{"compound": "ordered In0.5Ga0.5N", "space_group": "P3m1", "method": "PET-OMAD-S (machine-learned potential)", "bulk modulus [GPa]": 150}
{"compound": "HfPtSi", "space_group": "F-43m", "system": "+1.2% (001) biaxial strain", "method": "DFT-LDA", "remark": "doubtful", "mean electron effective mass [electron masses]": 1.12}
{"compound": "YGaN2", "space_group": "P-4m2", "method": "DFT (PBEsol)", "volume [Å³ per atom]": 14.4}
{"compound": "Heusler ZrCu2In", "method": "MS2", "density of states within about 0.2 eV of the Fermi level [states/eV per atom]": 0.318, "mean Fermi velocity [10⁵ m/s]": 7.159}
{"compound": "cubic double perovskite Ba2ZnWO6", "system": "external pressure of 2 GPa", "method": "DFT (PBEsol)", "remark": "without LO-TO splitting", "highest zone-center phonon frequency [cm⁻¹]": 822, "experiment": "Ba2ZnWO6 (Fm-3m) at ambient pressure: highest zone-centre phonon = 822 cm⁻¹ (powder, Raman)"}
{"compound": "antifluorite Rb2Se", "system": "-2.25% biaxial strain in (001), no Poisson relaxation", "method": "HSE06@PBE", "computed smallest direct gap [eV]": 3.096}
{"compound": "half-Heusler ScAuSn", "space_group": "F-43m", "system": "external pressure of 1 GPa", "method": "r2SCAN meta-GGA", "computed smallest direct gap [eV]": 1.517}
{"compound": "cooperite (PtS)", "system": "-3% (001) biaxial strain", "method": "DFT (PBEsol)", "transverse speed of sound in a polycrystal [km/s]": 1.739, "elastic Debye temperature [K]": 225.4}
{"compound": "CsCl-type LaIn", "space_group": "Pm-3m", "method": "WC", "computed band gap [eV]": 0.00}
{"compound": "K5Na3S4", "space_group": "P-43m", "method": "DFT (PBEsol)", "static dielectric constant": 7.5}
{"compound": "gray antimony (Sb)", "system": "external pressure of 0.5 GPa", "method": "DFT (PBEsol)", "change in volume [%]": -1.102}
{"compound": "SrGa2", "space_group": "P6/mmm", "method": "DFT (PBE)", "volume [Å³ per atom]": 26.7}
{"compound": "PbF2", "space_group": "Fm-3m", "method": "HSE06@PBE", "computed band gap [eV]": 5.66, "experiment": "band gap = 5.0 eV (cubic)"}
{"compound": "YInN2", "space_group": "R-3m", "method": "DFT (PBEsol)", "elastic constant C13 [GPa]": 92.99, "elastic constant C33 [GPa]": 316.3, "elastic constant C44 [GPa]": 87.55, "Poisson's ratio (Hill average)": 0.258, "longitudinal speed of sound in a polycrystal [km/s]": 6.511, "transverse speed of sound in a polycrystal [km/s]": 3.718}
{"compound": "α-Sn", "space_group": "Fd-3m", "system": "+2% uniaxial strain along [111]", "method": "DFT (PBE)", "volume [Å³ per atom]": 37.7, "experiment": "unstrained Sn (Fd-3m): volume = 34.19 Å³/atom (diffraction)"}
{"compound": "SrAl2", "space_group": "Fd-3m", "system": "lattice fixed to that of LaAl2", "method": "PET-OMAD-S (machine-learned potential)", "lowest optical phonon at the zone centre (negative if imaginary) [cm⁻¹]": 138.3}